First-principles data

HSEsol run on natalyite (NaVSi2O6) finished: single-crystal elastic constant C33 = 293 GPa, single-crystal elastic constant C44 = 68.0 GPa, single-crystal elastic constant C66 = 102 GPa
revPBE+D3 run on Li2B4O7 [I41cd] finished: calculated min. direct gap = 6.52 eV; vs experimental value: optical gap = 7.3 eV (absorption edge)
r²SCAN0 run on Ba [Im-3m] finished: G_iso = 5.52 GPa, effective isotropic Young modulus Y = 13.7 GPa, Poisson coefficient ν in the isotropic approximation = 0.244, single-crystal elastic constant C11 = 12.0 GPa, single-crystal elastic constant C12 = 7.4 GPa, single-crystal elastic constant C13 = 7.4 GPa; vs experimental value: shear modulus = 4.84 GPa, Young's modulus = 12.4 GPa (bcc), Poisson's ratio = 0.28 (bcc), C11 = 12.6 GPa (single crystal), C12 = 8 GPa (single crystal)
r²SCANh run on monoclinic GaTe [C2/m], on the r2SCAN+rVV10 structure finished: calculated E_gap = 1.8 eV; vs experimental value: band gap = 1.66 eV (monoclinic layered, photoluminescence)